With r2SCAN, we obtain for orthorhombic Sr2CaSe3 (space group Cmcm, orthorhombic) a hole conductivity effective mass (directional harmonic mean) of 0.403 m0.
With vdW-DF2, we obtain for triclinic CuMnO2 (space group P-1, triclinic) (-2% strain applied along the [100] axis) a hole conductivity effective mass (directional harmonic mean) of 1.727 m0 and a largest on-site spin moment of 3.457 μB. As measured, unstrained CuMnO2 (triclinic, magnetically ordered, P-1) has an ordered moment of 3.05 μB (powder, for Mn, earlier neutron diffraction).
Calculations on chalcopyrite CuAlS2 (space group I-42d) with mBJ yield a hole conductivity effective mass (directional harmonic mean) of 1.617 m0. In experiments on it, the hole mass is 1.1 m_e (single crystal, heavy holes, topmost valence band V1, from exciton translation mass 1.0-1.3, exciton reflectivity analysis).
Calculations on rhombohedral S with LDA yield a hole conductivity effective mass (directional harmonic mean) of 1.781 m0.
With r2SCAN, we obtain for orthorhombic Y4S3O4 (space group Amm2, orthorhombic) a hole conductivity effective mass (directional harmonic mean) of 0.898 m0.
With r2SCAN, we obtain for BaBi2PdO5 (space group P4/mbm) a hole conductivity effective mass (directional harmonic mean) of 0.984 m0 and a median photon energy hν for optical transitions of 4.913 eV.
With r2SCAN, we obtain for YScIn2N4 (space group R3m) (+2% biaxial strain in the (0001) plane) a hole conductivity effective mass (directional harmonic mean) of 0.682 m0, an elastic strain energy of 12.30 meV/atom and an average in-plane normal stress (+ tensile, − compressive) of 7.726 GPa.
With PBEsol, we obtain for tetragonal MgLi2GeS4 (space group I-42m, tetragonal) (remark: doubtful) a hole conductivity effective mass (directional harmonic mean) of 1.527 m0.
With PBEsol, we obtain for Al5As3Se3 (space group Pmm2) (at 2 GPa) a hole conductivity effective mass (directional harmonic mean) of 0.778 m0.
With LDA, we obtain for orthorhombic Cd3HgS4 (space group Amm2, orthorhombic) (under biaxial strain of +0.75% in the (010) plane) a hole conductivity effective mass (directional harmonic mean) of 0.334 m0, an elastic strain energy of 0.699 meV/atom and an average in-plane normal stress (+ tensile, − compressive) of 0.596 GPa.
With LDA, we obtain for cubic LiZrPtGa (space group F-43m, cubic) a hole conductivity effective mass (directional harmonic mean) of 0.611 m0.
With SCAN, we obtain for Ge7Si5 (space group Pm) a hole conductivity effective mass (directional harmonic mean) of 0.141 m0.
Calculations on cubic Ba2BiTaO6 (space group Fm-3m, cubic) with MGGAC yield a hole conductivity effective mass (directional harmonic mean) of 0.363 m0.
With rVV10, we obtain for C10H10O4Te2 (space group P-1) (at 0.5 GPa) a hole conductivity effective mass (directional harmonic mean) of 1.062 m0.
Calculations on triclinic C30H36Br2N2O4 (space group P-1, triclinic) (at a pressure of 0.5 GPa) with HISS (remark: doubtful) yield a hole conductivity effective mass (directional harmonic mean) of 2.222 m0.
Calculations on monoclinic Pb2Sn6Se7S (space group Cm, monoclinic) (under biaxial strain of -2% in the (010) plane) with rev-vdW-DF2 yield a hole conductivity effective mass (directional harmonic mean) of 0.114 m0, an elastic strain energy of 4.022 meV/atom and an average in-plane normal stress (+ tensile, − compressive) of -1.196 GPa.